We ran r2SCAN on ordered Si0.5Sn0.5 (#199) and found that its E_f is 0.38 eV/atom.
When Ba15YAu4Ga4 (#107) is calculated with PBEsol, the average DOS within approximately ±0.4 eV of the Fermi level is 0.946 states/eV per atom.
We ran r2SCAN+D3(BJ) on I substituting for Se in tetradymite-type Bi2Te2Se (R-3m) (1 in 7) and found that its cell parameter a is 4.350 angstrom, its c-axis lattice parameter is 30.87 angstrom, its average bond length at the dopant site (6 nearest neighbors) is 3.330 angstrom and its change in average atomic volume is 1.797 %.
When a neutral Se antisite on the Au site in ordered K0.5Na0.5AuSe (#38) (24-site supercell) is calculated with r2SCAN, the maximum host-atom displacement is 0.566 angstrom.
We ran GAM on a neutral Bi monovacancy in Sc2Cu2Bi (#127) (30-site supercell) and found that its average DOS within approximately ±0.4 eV of the Fermi level is 0.719 states/eV per atom.
When a (100) thin film of La3GeN (≈10-Å-thick layer with the outermost La substituted by Ce, indices in the ordered crystal's lattice basis) is calculated with PBEsol, the theoretical electronic band gap is 0.00 eV.
Experiment gives CrI3 (R-3) an ordered moment of 3 μB (for Cr, 4 K, neutron powder diffraction). We ran r2SCAN+rVV10 on rhombohedral chromium(III) iodide and found that its highest spin moment of any atom is 3.173 μB and its m_L (most magnetic element) is 0.058 μB.
When a Ni-for-Hg substitution in stannite-type Cu2HgGeS4 (1/4 substitution) is calculated with r2SCAN, the cell parameter a is 5.438 angstrom, the c-axis lattice parameter is 10.47 angstrom, the average bond length at the dopant site (4 nearest neighbors) is 2.291 angstrom and the change in average atomic volume is -2.705 %.